Calculations on MoRu$_2$Co [#123] (same cell size and shape as NbRu$_2$Co) with MACE-MPA-0 (machine-learned potential) yield a C44 of 149.4 GPa, a Poisson's ratio (Hill) of 0.269, a polycrystalline P-wave velocity of 6.198 km/s, a polycrystalline shear wave velocity of 3.487 km/s and a Debye temperature Θ$_D$ from the average sound velocity of 479.2 K.

Calculations on Mn$_2$Fe$_3$ [#69] with MEAM (force field) yield a modulus of rigidity (Hill average) of 66.81 GPa and a VRH-averaged elastic modulus E of 175.7 GPa.

Calculations on Ru2B3 [P63/mmc] (+1% biaxial strain in the (0001) plane) with PET-MAD-S 1.6 (machine-learned potential) yield a lowest zone-centre optic mode frequency (negative when imaginary) of 105.8 1/cm.

Calculations on CoNi$_4$Si$_{10}$ [#166] (+1.5% uniaxial deformation along [0001]) with DFT-PBE yield a V/N of 13 A^3/atom.

Calculations on Ba$_2$AlVO$_6$ [#25] with DFT-PBEsol yield a ΔH$_f$ of -2.8 eV per atom.

Calculations on HfTiMo$_2$Si$_8$ [#6] (-0.8% (100) biaxial strain) with DFT-r2SCAN yield a longest center-to-vertex distance in the Ti coordination polyhedron of 2.857 Å and a lattice strain perpendicular to the (100) planes of 0.804 %.

With DFT-PBE, we obtain for K$_2$Au$_4$CdS$_4$ [#72] (+1.5% biaxial strain parallel to (010), zero out-of-plane strain) an average nearest-neighbour interatomic distance of 2.549 Å, a shortest center-to-vertex distance in the S coordination polyhedron of 2.332 Å and a longest center-to-vertex distance in the S coordination polyhedron of 2.333 Å.

Calculations on Sn$_2$SSe$_3$ [#156] with PBE+D3(BJ) yield a ΔH$_f$ of -0.4 eV per atom.

Calculations on TiIr$_2$PtSi$_4$ [#6] with r2SCAN+rVV10 yield a V/N of 15 A^3/atom.

With PET-OMAD-S (machine-learned potential), we obtain for W$_5$MoN$_6$ [#156] (applied [0001]–[1$\bar{1}$00] shear of +3.38%) an E(ε) − E(0) of 2.893 meV per atom and a shear stress of 2.406 GPa.

With MACE-MPA-0 (machine-learned potential), we obtain for Hf$_2$Ti$_2$TaN$_5$ [#44] a ΔH$_f$ of -1.6 eV per atom.

With r2SCAN+rVV10+SOC, we obtain for Cs$_2$CuBiCl$_6$ [#225] (external pressure of 4 GPa) a V/N of 26 A^3/atom.

With DFT-PBE, we obtain for CdSnPbCl6 [P312] a m$_e$* of 0.38 m_e.

With DFT (LDA), we obtain for BaHfPt2 [Amm2] a density of states within about 0.2 eV of the Fermi energy of 0.719 states/eV per atom and a mean magnitude of the group velocity on the Fermi surface of 3.145 10⁵ m/s.

Calculations on aluminum niobate [#51] with DFT-PBE yield a V/N of 13 A^3/atom.

With rigid-ion Morse (force field), we obtain for MgZnSiGeO6 [R3] (-3% biaxial strain in the (0001) plane) an E(ε) − E(0) of 28.82 meV per atom and a mean biaxial stress (tension positive) of -16.93 GPa.

Calculations on TiSn$_3$S$_5$Se$_3$ [#156] with DFT (LDA) (remark: doubtful: it includes the strain energy of another functional's geometry) yield a ΔH$_f$ of -0.6 eV per atom.

Calculations on AgYO$_2$ [#194] (-1% (11$\bar{2}$0) biaxial strain) with DFT-PBEsol yield a lattice strain perpendicular to the (11$\bar{2}$0) planes of 0.854 %.

Calculations on wurtzite HgSe [P63mc] with DFT-PBE yield a C44 of 11.29 GPa, a Poisson's ratio (Hill) of 0.356, a polycrystalline P-wave velocity of 2.829 km/s, a polycrystalline shear wave velocity of 1.337 km/s and a Debye temperature Θ$_D$ from the average sound velocity of 142.8 K. Experiment gives HgSe (F-43m) a Poisson's ratio of 0.361 (isotropic average of measured elastic constants). Experiment gives HgSe (zincblende, F-43m) a Debye temperature of 151 K (from elastic constants, low-temperature limit).

With DFT (LDA), we obtain for CdZn$_2$S$_3$ [#156] (+2.4% (0001) biaxial strain) a V/N of 21 A^3/atom.

With DFT-PBE, we obtain for FePtNi$_6$ [#123] a V/N of 12 A^3/atom.

Calculations on Na4TeO5 [P-1] with DFT-PBE yield a longest center-to-vertex distance in the O coordination polyhedron of 2.114 Å.

Calculations on BaNbAsO$_6$ [#149] with MACE-MPA-0 (machine-learned potential) yield a modulus of rigidity (Hill average) of 38.27 GPa, a VRH-averaged elastic modulus E of 100.5 GPa, a C11 of 190.1 GPa, a C12 of 94.96 GPa, a C13 of 42.48 GPa and a C33 of 112.8 GPa.

With PET-OMat-S (machine-learned potential), we obtain for TiMoN$_2$ [#194] (-2% (0001) biaxial strain) a lowest zone-centre optic mode frequency (negative when imaginary) of 127.0 1/cm.